Calculated properties

1. Ba3GeO4 in P-4: r2SCAN meta-GGA volume 19.8 Å³ per atom
2. cupric oxide in P4$_{2}$/mmc: r2SCAN meta-GGA volume 10.8 Å³ per atom [measured: CuO (C2/c): volume = 10.11 Å³/atom (diffraction)]
3. Mg$_{3}$CdBeTe$_{5}$ in P2$_{1}$: r²SCAN+rVV10 volume 31.1 Å³ per atom
4. K$_{4}$YSb$_{3}$Te$_{8}$ in P4$_{3}$32: r²SCAN+rVV10 volume 34.7 Å³ per atom
5. Al$_{3}$VO$_{6}$ in R$\bar{3}$: r²SCAN+U volume 8.9 Å³ per atom
6. YbCu2 in Fd-3m: r2SCAN meta-GGA volume 16.5 Å³ per atom [measured: YbCu2 (Imma): volume = 18.22 Å³/atom (diffraction)]
7. ScV$_{2}$Te$_{3}$ in P6$_{3}$22: r²SCAN+rVV10 volume 23.7 Å³ per atom
8. 6H-perovskite Ba$_{3}$InRu$_{2}$O$_{9}$: r2SCAN meta-GGA volume 14.1 Å³ per atom [measured: volume = 14.11 Å³/atom (diffraction)]
9. Na$_{3}$B$_{3}$Te$_{2}$O$_{12}$ in Ia$\bar{3}$d: r2SCAN meta-GGA volume 9.2 Å³ per atom
10. CsMg$_{2}$BiTe in Pnma: HSE06+D3 volume 33.3 Å³ per atom
11. Tl$_{2}$Bi$_{3}$Te$_{5}$ in R$\bar{3}$m: r2SCAN meta-GGA volume 35.4 Å³ per atom
12. UCo3Be2 in P6/mmm: r2SCAN meta-GGA volume 11.8 Å³ per atom
13. LuHf2ON3 in Cmcm: r2SCAN meta-GGA volume 12.2 Å³ per atom
14. ScPd2 in I4/mmm: r2SCAN meta-GGA volume 16.7 Å³ per atom
15. D03 Fe$_{3}$Ge: r2SCAN meta-GGA volume 11.9 Å³ per atom [measured: Fe3Ge (P63/mmc): volume = 12.21 Å³/atom (diffraction)]
16. Cs$_{6}$Ga$_{13}$Ge$_{13}$As$_{8}$ in F$\bar{4}$3m: r²SCAN+rVV10 volume 24.3 Å³ per atom
17. RhPtSb in Pnma: r2SCAN meta-GGA volume 17.1 Å³ per atom
18. CoZr$_{16}$Br$_{31}$ in R3m: r²SCAN+rVV10 volume 24.8 Å³ per atom
19. BaLa2Sc2Si2S in P4/nmm: r2SCAN meta-GGA volume 27.7 Å³ per atom
20. Zr$_{2}$NiRuSi$_{2}$ in Pmc2$_{1}$: r2SCAN meta-GGA volume 15.5 Å³ per atom
21. Al$_{26}$O$_{38}$(O$_{2}$) in C2/m: r2SCAN meta-GGA volume 9.8 Å³ per atom
22. K$_{2}$ScMo$_{2}$O$_{8}$F in P4$_{2}$/m: r²SCAN+U+rVV10 volume 22.7 Å³ per atom
23. Zn$_{2}$Mo$_{3}$O$_{8}$ in P6$_{3}$mc: r2SCAN meta-GGA volume 11.0 Å³ per atom [measured: volume = 11.03 Å³/atom (293 K, diffraction)]
24. NiPt$_{2}$Te$_{2}$ in R$\bar{3}$m: r2SCAN meta-GGA volume 19.0 Å³ per atom